Formula; Symmetry; System; Theory; Remark; Result; measured
hemusite (Cu6SnMoS8); -; -; AK13; -; computed VBM–CBM gap 0.91 eV; -
MnFe2Co4Pt2; P3m1; (0001) in-plane biaxial strain of -2%; HISS; doubtful: the cells may be in different spin or electronic states, so their differences needn't come from the stated change; net spin moment 2.02 Bohr magnetons per atom; -
YTaN2O; P4mm; pressurized to 10 GPa; TPSS; -; computed smallest valence-to-conduction band gap at the same k-point 1.298 eV; YTaN2O (alloy, Pnma) at ambient pressure: band gap 2.1 eV (diffuse reflectance)
MnRu3Al2; P4/mmm; -; DFT (LDA); "not the ground state; doubtful"; "magnetocrystalline anisotropy per atom (positive favours an easy axis over an easy plane) -0.015 meV atom⁻¹; magnetocrystalline anisotropy energy density (positive for an easy axis) -0.188 MJ/m³"; -
WMo2Se4Te2; P-6m2; -; HSE06+D3(BJ); doubtful: it includes the strain energy of another functional's geometry; ΔEf -0.48 eV atom⁻¹; -
TaVIr6; P-6m2; -; OFR2; -; DOS near EF (about ±0.2 eV) 0.370 states/eV per atom; -
CeCoSi; P4/nmm; +0.75% strain applied along the [001] axis; DFT (PBEsol); -; "cell parameter a 3.941 Å; c-axis length 6.735 Å; calculated density 7.211 g/cc; average nearest-neighbour interatomic distance 2.520 Å; min. Si–1NN distance 2.306 Å; distance from Si to its farthest first-shell neighbor 2.306 Å"; unstrained CeCoSi (PbFCl type, P4/nmm): a = 4.036, c = 6.935 Å (single crystal)
full-Heusler FeCo2Ga; -; (001) in-plane biaxial strain of +0.8%; DFT (r2SCAN); -; "DOS near EF (about ±0.2 eV) 0.406 states/eV per atom; average band velocity magnitude at EF 4.830 10⁵ m/s; spin polarization P close to the Fermi level -9.31 %; largest single-site spin moment (m_max) 2.921 μB; E_strain 1.193 meV atom⁻¹; average of the two in-plane principal stresses (tension taken as positive) 2.076 GPa"; -
Pd2Ga; I4/mcm; -; hybrid DFT (HSE06); -; lowest zone-center optical phonon frequency (negative if imaginary) 74.22 1/cm; -
Sc5PtAg4; P4/mmm; -; DFT (r2SCAN); -; "calculated density 7.269 g/cc; average nearest-neighbour interatomic distance 2.919 Å; cell parameter a 3.382 Å; c-axis length 17.00 Å; average of the 8 shortest interatomic distances from the Pt site 2.850 Å"; -
Al4Nb3C6; R-3m; -; DFT (r2SCAN); -; "cell parameter a 3.257 Å; c-axis length 47.77 Å; calculated density 5.205 g/cc; average nearest-neighbour interatomic distance 2.066 Å"; -
Ti4Mn3Ru; Pmmm; -; DFT (r2SCAN); doubtful; volume 14.1 Å³/atom; -